Computed values

In substituting for Cd (next to 2 S, 1 Se and 1 Te) in Cd6S4SeTe (P1) (1 in 12) was studied in PBEsol, where its substitution energy equals 0.7 eV.
In the lab, CsAgCl2 (Cmcm) shows a volume of 29.84 Å³/atom (diffraction). orthorhombic CsAgCl2 was studied in PBEsol, where its volume equals 28 Å³/atom.
the Ca-Y compound Ca3Y (P4/nmm) was studied in r2SCAN+SOC, where its density of states within about 0.4 eV of the Fermi level equals 1.170 states/eV per atom.
Within PBEsol, the (110) face of ScInMnSe3 (scandium indium manganese selenide) (Cmcm) (11.1 Å film) (remark: not the ground state) is found to have a surface energy of 0.5 J/m2.
Within r2SCAN, a lead atom occupying a thallium lattice site (PbTl) in thallium(I) chloride (Fm-3m) (1 in 16) is found to have a lattice constant a of 6.417 Å, a mean distance from the doped site to its 6 nearest neighbours of 2.967 Å and a change in volume per atom of -0.630 %.
The neutral ruthenium vacancy (VRu) (next to 2 Pt and 10 Ru) in Ru-Pt compound Ru5Pt (P-62m) (36-atom cell, Ru-rich) was studied in PBEsol, where its formation energy equals 2.4 eV.
Experiment gives Cu2GeSe3 (Cc) a formation enthalpy of -170 kJ/mol (at 298 K, by electromotive force measurements). copper germanium selenide (Cmc21) was studied in r2SCAN+D3(BJ)-ATM, where its formation energy equals -0.3 eV/atom.
Cu2InAlS2Se2 (C2) was studied in PBEsol, where its mean electron effective mass equals 0.09 m_e.